DFT results

BaPt5 in P6/mmm by r2SCAN+SOC → volume 19.4 Å³ per atom
Ba3Ag2Cd2As4 in P-3m1, fixed Ba3Au2Cd2As4 cell by MACE-MPA-0 (machine-learned potential) (remark: without LO-TO splitting) → highest zone-center phonon 160 cm⁻¹
Pb5HgTe6 in C2/m by DFT (r2SCAN) (remark: without LO-TO splitting) → highest zone-center phonon 110 cm⁻¹
Zr2S2SeTe in P3m1 by OFR2 → calculated band gap 0.00 eV
ordered W0.75Mo0.25C in P-6m2 by revTPSS → formation energy -0.25 eV per atom
Ru2CuAl in Pmmm by LAK → density of states within about 0.2 eV of the Fermi level 1.317 states/eV per atom, mean Fermi velocity 3.352 10⁵ m/s
Ni2PdS4 in Cmmm by hybrid DFT (HSE06) → formation energy -0.19 eV per atom
Ti4C3 in R3m by HSE12 → calculated band gap 0.00 eV
VTa2W3 in P4/mmm by optB88-vdW → calculated band gap 0.00 eV
barium nickelate in P6_3mc by MN12-SX → calculated band gap 3.45 eV
Y4InGaN6 in P2/m, fixed Sc4InGaN6 cell by optB86b-vdW → calculated smallest direct gap 0.980 eV
Ge3Si11 in R3m, uniaxial strain ∥ [1-100]: +2.4% by Tersoff (force field) → lowest optical phonon at the zone centre (negative if imaginary) 54.00 cm⁻¹
BaCaAg2Te2F2 in P4mm by hybrid DFT (HSE06) → calculated band gap 2.20 eV
cobalt metasilicate in Pmma by DFT (PBEsol) → magnetic moment 0.60 μB per atom
KCdSb in P63/mmc by WC (remark: doubtful: the result may owe much to the strain of another method's geometry) → calculated band gap 0.00 eV
Ti2ZnGe3 in Amm2, (100)-plane biaxial strain: +1% by hybrid DFT (HSE06) → calculated band gap 0.00 eV
ZrRuPdGa in F-43m, fixed ZrRuCoGa cell by HISS → calculated band gap 0.00 eV
Ba2RuRhGe2 in P-4m2, uniaxial strain ∥ [100]: -1% by DFT (PBEsol) → lattice constant c 8.376 Å, density 6.767 g/cm³, mean distance to the nearest neighbour 2.739 Å, shortest distance from Ru to its first shell of neighbours 2.454 Å, longest distance from Ru to its first shell of neighbours 2.468 Å, mean transverse strain 0.560 %
zinc blende Si0.5Ge0.5 in F-43m by TASK → calculated band gap 1.12 eV; vs measured: Si0.5Ge0.5 (alloy, amorphous): optical gap 1.43 eV (film, hydrogenated a-Si,Ge:H, about 50 at.% Ge, magnetron sputtered, Tauc plot)
InGaAsBi in P3m1 by DFT (r2SCAN) → density 6.445 g/cm³, mean distance to the nearest neighbour 2.585 Å, lattice constant a 4.388 Å, lattice constant c 7.238 Å, mean distance from the As site to its 4 nearest neighbours 2.626 Å
K2CdThTe2S2 in P2/m by DFT (PBEsol) → transverse speed of sound in a polycrystal 1.661 km/s, elastic Debye temperature 175.5 K
Cu2AlSi2 in P-3m1 by DFT (r2SCAN) → volume 14.6 Å³ per atom
HfZr2CN2 in I4mm by optB88-vdW (remark: doubtful: it includes the strain energy of another functional's geometry) → formation energy -1.70 eV per atom
α-tantalum metal, uniaxial strain ∥ [111]: +1.2% by WC → density of states within about 0.2 eV of the Fermi level 1.384 states/eV per atom, mean Fermi velocity 5.829 10⁵ m/s, Drude plasma energy (mean over directions) 8.857 eV, Drude plasma energy (in the basal plane) 8.864 eV, Drude plasma energy (along c) 8.844 eV, resistivity times mean free path, ρλ (mean over directions) 4.207 10⁻¹⁶ Ω m²; vs measured: unstrained Ta (Im-3m): plasma energy 7.2 eV (295 K, Drude fit)
La2Au4ZnCd3 in C222 by OFR2 (remark: doubtful: it includes the strain energy of another functional's geometry) → formation energy -0.57 eV per atom
Mg3ZnO4 in Cmmm, +2% biaxial strain in the (001) plane by DFT (PBEsol) → energy relative to the unstrained cell 7.953 meV/atom, mean in-plane stress, positive in tension 6.865 GPa
Cs2KRbS2 in P-4m2 by HSE03+SOC → elastic constant C33 28.66 GPa, elastic constant C44 3.90 GPa, Poisson's ratio (Hill average) 0.340, longitudinal speed of sound in a polycrystal 2.784 km/s, transverse speed of sound in a polycrystal 1.371 km/s, elastic Debye temperature 132.4 K
SrLaAg2Ga2 in P-3m1 by DFT (LDA) → density of states within about 0.2 eV of the Fermi level 0.946 states/eV per atom
Hf4GeSi in I422 by hybrid DFT (HSE06) (remark: doubtful: it includes the strain energy of another functional's geometry) → formation energy -0.77 eV per atom
copper gallium selenide in P4_2/m by DFT (PBEsol) → shear modulus (Hill average) 4.14 GPa, Young's modulus (Hill average) 10.98 GPa, elastic constant C11 14.98 GPa, elastic constant C12 7.11 GPa, elastic constant C13 2.83 GPa
D022 TaNi3 in I4/mmm, +1.2% biaxial strain in the (100) plane by hybrid DFT (HSE06) (remark: without LO-TO splitting) → highest zone-center phonon 260 cm⁻¹
Hf3Nb5Ru4 in I4/mmm, uniaxial strain ∥ [001]: +1% by SevenNet-l3i5 (machine-learned potential) → volume 17.8 Å³ per atom